According to PW91, Ta5ZrC6 (No. 12) has a density of electronic states g(E) within roughly 0.4 eV on either side of the Fermi level of 0.308 states/eV per atom. According to r²SCAN, Y2Mg3P4 (No. 215) has an E_f of -0.93 eV/atom. At the PBE level, a sheet of YCI shows an electron work function of 4.41 eV. According to SevenNet-l3i5 (machine-learned potential), ordered Hf0.75Zr0.25O2 (No. 65) has a lowest zone-centre optic mode frequency (negative when imaginary) of -205.6 cm^-1. At the r²SCAN level, NiAs-type PtSb (No. 194) (under biaxial strain of +2% in the (0001) plane, other dimensions fixed) shows an average nearest-neighbor distance of 2.793 angstrom, a shortest Sb nearest-neighbour distance of 2.821 angstrom and a longest Sb–X distance (X = first-shell neighbor) of 2.821 angstrom. At the revPBE level, AuHf2 (No. 139) (+3% equibiaxial strain in (001)) shows a volume per atom of 21.2 Å³/atom. When unstrained AuHf2 (I4/mmm) is measured, the volume is 20.19 Å³/atom (diffraction). At the SevenNet-0 (machine-learned potential) level, ZnSiSb2 (No. 156) (under uniaxial strain of +3.6% in the [0001] direction, other dimensions fixed) shows an elastic strain energy of 9.115 meV per atom and a uniaxial stress (tension positive) of 2.715 GPa. At the r²SCAN level, Al2RhRu3Ti2 (No. 123) (+2% equibiaxial strain in (001)) shows an a of 3.106 angstrom, a lattice constant c of 11.89 angstrom, a calculated density of 8.043 g cm⁻³, an average nearest-neighbor distance of 2.612 angstrom, a shortest Al nearest-neighbour distance of 2.599 angstrom and a longest Al–X distance (X = first-shell neighbor) of 3.106 angstrom. According to MEAM (force field), Al4Co3 (No. 12) (remark: doubtful: it relaxed to a cell whose proportions differ from the given one's by over 8%) has a B0 of 116 GPa. At the PBEsol level, K6CSe (No. 187) (at p = 12 GPa) shows a density of electronic states g(E) within roughly 0.2 eV on either side of the Fermi level of 0.477 states/eV per atom. According to PET-OMat-S (machine-learned potential), NiTi2VSi4 (No. 6) has an E_f of -0.45 eV/atom. At the PBE level, L12 GaFe3 (No. 221) (+1.5% equibiaxial strain in (001)) shows a density of electronic states g(E) within roughly 0.2 eV on either side of the Fermi level of 0.483 states/eV per atom, a mean Fermi speed of 2.777 10⁵ m/s, a spin polarization near EF of -19.23 % and a maximum site-projected spin moment of 2.389 μB. When unstrained GaFe3 (Fm-3m) is measured, the ordered moment is 1.7 μB (for Fe). According to SevenNet-l3i5 (machine-learned potential), InNiCo (No. 156) (+2% equibiaxial strain in (0001)) has a volume per atom of 14.4 Å³/atom. At the PBE level, a sheet of Sb2SeTe2 shows a VBM depth below vacuum of 5.04 eV. According to HSE06, a sheet of arsenic triiodide has a calculated band gap of 2.87 eV. According to PBEsol, NdLaK2O4 (No. 119) has a maximum site-projected spin moment of 2.824 μB.